At the DFT (PBEsol) level, the zirconium titanium oxide Zr₃TiO₈ in I4̄2m, No. 121 shows a volume of 11 Å³ per atom.

According to DFT-LDA, Cu (copper) in Fm3̄m, No. 225 has a density of states within about 0.2 eV of the Fermi level of 0.288 states/eV per atom, a mean Fermi velocity of 11.17 10⁵ m/s, a shear modulus (Hill average) of 63.11 GPa, a Young's modulus (Hill average) of 170.2 GPa, an elastic constant C11 of 230.1 GPa and an elastic constant C12 of 165.3 GPa. In experiments on it, the shear modulus is 48 GPa (bulk), the Young's modulus is 130 GPa (fcc, 298 K), the C11 is 170 GPa (fcc, single crystal, listed beside 0 K calculations) and the C12 is 121 GPa (fcc, single crystal).

At the DFT (PBE) level, the titanium molybdenum aluminum carbide Ti₂MoAlC₂ in P6₃mc, No. 186 (at 5 GPa) shows a volume of 12 Å³ per atom.

According to DFT (PBE), Pt2NCl in P42 (+1.5% biaxial strain in the (001) plane, other dimensions held) has a mean distance to the nearest neighbour of 2.017 Å, a shortest distance from Cl to its first shell of neighbours of 2.332 Å and a longest distance from Cl to its first shell of neighbours of 2.489 Å.

At the r2SCAN+rVV10 level, ZrSnS₃Se in P3m1, No. 156 (+0.75% biaxial strain in the (0001) plane) shows a calculated smallest direct gap of 1.610 eV.

According to MACE-MPA-0 (machine-learned potential), the lanthanum iron phosphide LaFe₂P₂ in I4/mmm, No. 139 (+0.8% biaxial strain in the (001) plane) has an energy relative to the unstrained cell of 1.389 meV/atom and a mean in-plane stress, positive in tension of 1.792 GPa.

According to SevenNet-l3i5 (machine-learned potential), InBNSb in R3m, No. 160 (-1.5% uniaxial strain along [11-20]) has an energy relative to the unstrained cell of 0.584 meV/atom and a uniaxial stress, positive in tension of -0.687 GPa.

According to PET-OMat-S (machine-learned potential), intermetallic YZnIn in Imma, No. 74 (remark: without LO-TO splitting) has a highest zone-center phonon frequency of 210 cm⁻¹.

According to DFT (PBE), a sheet of VSnS2Se2 has a density of states within about 0.2 eV of the Fermi level of 0.506 states/eV per atom, a spin polarisation near the Fermi level of 60.92 % and a largest spin moment on one atom of 0.919 μB.

According to DFT (PBE), beta-disodium disulfide (+1% uniaxial strain along [0001]) has a volume of 23 Å³ per atom. Experiment gives unstrained NaS (R-3m) a volume of 26.23 Å³/atom (diffraction).

At the DFT (PBEsol) level, a sheet of WSSe (-1% biaxial strain in its plane) shows a mean distance to the nearest neighbour of 2.433 Å, a height between the outermost atoms of 3.415 Å, a shortest distance from W to its first shell of neighbours of 2.389 Å and a longest distance from W to its first shell of neighbours of 2.521 Å.

At the DFT (PBEsol) level, a sheet of HfSSe shows an electron affinity of 5.1 eV.